First-principles data

At the PBE+D3(BJ) level, neutral V_N (next to 1 Ga) in GaAlSr6N6 in P-6, no. 174 (28-atom host supercell, chemical potentials taken from the elemental phases) (remark: doubtful: it includes the strain energy of another functional's geometry) shows a defect formation energy of 2.08 eV. At the r2SCAN meta-GGA level, the (010) surface of orthorhombic NiGe in Pnma (7.0 Å film) shows a work function of 4.65 eV. According to PET-OMAD-S (machine-learned potential), MgHg3Zn4S8 in R3m has a bulk modulus of 65 GPa. According to GGA-PBEsol, GaLi2 in Cmcm, no. 63 has a lattice constant a of 4.469 Å, a lattice constant b of 9.351 Å, a lattice constant c of 4.296 Å, a density of 3.093 g/cm³, a mean distance to the nearest neighbour of 2.627 Å and a shortest distance between two atoms of 2.592 Å. Experimentally, GaLi2 (Cmcm) has a = 4.562, b = 9.542, c = 4.364 Å (diffraction, on the paper's own axes). According to RPBE+D3, the (100) surface of PbCaO2 in Pmma (4.9 Å film) has a computed smallest direct gap of 2.145 eV. According to GGA-PBEsol, N_O in Be2KBO3F2 in R32, no. 155 (substituted fraction x = 1/12) has a net spin moment of the cell of 1 μB and a largest spin moment on one atom of 0.403 μB. At the PBE+D3 level, a (110)-oriented beta-PbLi surface in Pm-3m, no. 221 (9.9-Å-thick slab) shows a density of states within about 0.2 eV of the Fermi level of 0.466 states/eV per atom. According to GGA-PBE, a (100)-oriented eta2-CuAl surface (15.7-Å-thick slab) has a work function of 3.88 eV.